DFT results

Q: What does MACE-MPA-0 (machine-learned potential) give for RuNiSi4 [P4/mmm] (remark: doubtful: it relaxed to a cell whose proportions differ from the given one's by over 8%)?
A: The C44 is 39.35 GPa, the Poisson's ratio (Hill) is 0.423, the longitudinal sound speed in the polycrystalline material is 6.230 km s⁻¹, the polycrystalline transverse sound velocity is 2.269 km s⁻¹ and the Debye characteristic temperature from elastic data is 315.7 K.

Q: What does PBEsol give for SrGaGeH [#156] ((0001) biaxial strain, ε = +3%)?
A: The C44 is 38.97 GPa, the E_strained − E_unstrained is 14.69 meV per atom, the mean biaxial stress (tension positive) is 4.104 GPa, the Poisson's ratio (Hill) is 0.149, the longitudinal sound speed in the polycrystalline material is 4.304 km s⁻¹ and the polycrystalline transverse sound velocity is 2.765 km s⁻¹.

Task: estimate the EAM (force field) result for AgCuAl₂ [#123] (remark: doubtful: it relaxed to a cell whose proportions differ from the given one's by over 8%).
Answer: C44 51.38 GPa, Poisson's ratio (Hill) 0.351, longitudinal sound speed in the polycrystalline material 5.414 km s⁻¹, polycrystalline transverse sound velocity 2.592 km s⁻¹ and Debye characteristic temperature from elastic data 346.6 K

As measured, CuZn (Pm-3m) has a C44 of 82.4 GPa (298 K, adiabatic) and a Poisson's ratio of 0.356 (298 K, adiabatic, Hill average of single-crystal elastic constants, ultrasonic).
Q: What does PBE give for β-brass (CuZn)?
A: The C44 is 83.13 GPa and the Poisson's ratio (Hill) is 0.368.

Measurements on NbP (tetragonal non-centrosymmetric, I41md) at ambient pressure find a C44 of 109 GPa (single crystal, 77 K, ultrasound pulse-echo).
Q: What does PET-OMAD-S (machine-learned potential) give for NbP (niobium phosphide) [#109] (6 GPa)?
A: The C44 is 96.99 GPa, the Poisson's ratio (Hill) is 0.287, the longitudinal sound speed in the polycrystalline material is 7.036 km s⁻¹, the polycrystalline transverse sound velocity is 3.844 km s⁻¹ and the Debye characteristic temperature from elastic data is 516.6 K.

Task: estimate the PET-OMAD-S (machine-learned potential) result for CsLuS₂ [#166].
Answer: C44 25.12 GPa, Poisson's ratio (Hill) 0.285, longitudinal sound speed in the polycrystalline material 3.455 km s⁻¹, polycrystalline transverse sound velocity 1.893 km s⁻¹ and Debye characteristic temperature from elastic data 209.8 K

In the lab, ZnS (F-43m) shows a C44 of 46.1 GPa (at room temperature, on a single crystal). In the lab, ZnS (cubic, F-43m) at ambient pressure shows a Debye temperature of 315 K (300 K). In the lab, ZnS (sphalerite, F-43m) at ambient pressure shows a Poisson's ratio of 0.31, a longitudinal speed of sound of 5.31 km/s (mean value for mineral) and a transverse speed of sound of 2.56 km/s (mean value for mineral).
Task: estimate the PBEsol result for zinc-blende ZnS [#216] (10 GPa).
Answer: C44 46.57 GPa, Poisson's ratio (Hill) 0.381, longitudinal sound speed in the polycrystalline material 5.934 km s⁻¹, polycrystalline transverse sound velocity 2.606 km s⁻¹ and Debye characteristic temperature from elastic data 338.4 K

Q: What does PET-OMAD-S (machine-learned potential) give for LuAsO4 [I41/amd]?
A: The C44 is 46.07 GPa, the Poisson's ratio (Hill) is 0.297, the longitudinal sound speed in the polycrystalline material is 5.369 km s⁻¹, the polycrystalline transverse sound velocity is 2.882 km s⁻¹ and the Debye characteristic temperature from elastic data is 406.9 K.

Q: What does MACE-MPA-0 (machine-learned potential) give for CoMoSi₄ [#123]?
A: The C44 is 69.58 GPa, the Poisson's ratio (Hill) is 0.314, the longitudinal sound speed in the polycrystalline material is 7.931 km s⁻¹, the polycrystalline transverse sound velocity is 4.130 km s⁻¹ and the Debye characteristic temperature from elastic data is 592.1 K.

Task: estimate the PBEsol result for BaAlGeH [#156].
Answer: C44 43.63 GPa, Poisson's ratio (Hill) 0.188, longitudinal sound speed in the polycrystalline material 4.669 km s⁻¹, polycrystalline transverse sound velocity 2.895 km s⁻¹ and Debye characteristic temperature from elastic data 346.4 K

Q: What does PET-OMAD-S (machine-learned potential) give for SnGe₄Pb [#119]?
A: The C44 is 27.97 GPa, the Poisson's ratio (Hill) is 0.305, the longitudinal sound speed in the polycrystalline material is 3.548 km s⁻¹, the polycrystalline transverse sound velocity is 1.878 km s⁻¹ and the Debye characteristic temperature from elastic data is 206.9 K.

Q: What does PET-OMAD-S (machine-learned potential) give for TaNbMo₂ [#123]?
A: The C44 is 40.97 GPa, the Poisson's ratio (Hill) is 0.379, the longitudinal sound speed in the polycrystalline material is 4.871 km s⁻¹, the polycrystalline transverse sound velocity is 2.151 km s⁻¹ and the Debye characteristic temperature from elastic data is 285.1 K.

As measured, KCdSb (P4/nmm) has a longitudinal speed of sound of 2.688 km/s (tetragonal, ceramic, 300 K, ultrasonic echometer) and a transverse speed of sound of 1.565 km/s (tetragonal, ceramic, 300 K, ultrasonic echometer).
Q: What does PBEsol give for KCdSb [#129]?
A: The C44 is 9.82 GPa, the Poisson's ratio (Hill) is 0.278, the longitudinal sound speed in the polycrystalline material is 2.943 km s⁻¹, the polycrystalline transverse sound velocity is 1.632 km s⁻¹ and the Debye characteristic temperature from elastic data is 172.1 K.

Q: What does PET-OMAD-S (machine-learned potential) give for ScS (scandium monosulfide) [#194]?
A: The C44 is 86.63 GPa, the Poisson's ratio (Hill) is 0.262, the longitudinal sound speed in the polycrystalline material is 6.804 km s⁻¹, the polycrystalline transverse sound velocity is 3.864 km s⁻¹ and the Debye characteristic temperature from elastic data is 493.9 K.

Task: estimate the PBEsol result for CaGaSiH [P3m1].
Answer: C44 41.31 GPa, Poisson's ratio (Hill) 0.197, longitudinal sound speed in the polycrystalline material 5.841 km s⁻¹, polycrystalline transverse sound velocity 3.587 km s⁻¹ and Debye characteristic temperature from elastic data 463.8 K

Q: What does PET-OMAD-S (machine-learned potential) give for IrCuAl₂ [#123]?
A: The C44 is 110.9 GPa, the Poisson's ratio (Hill) is 0.314, the longitudinal sound speed in the polycrystalline material is 5.205 km s⁻¹, the polycrystalline transverse sound velocity is 2.712 km s⁻¹ and the Debye characteristic temperature from elastic data is 382.9 K.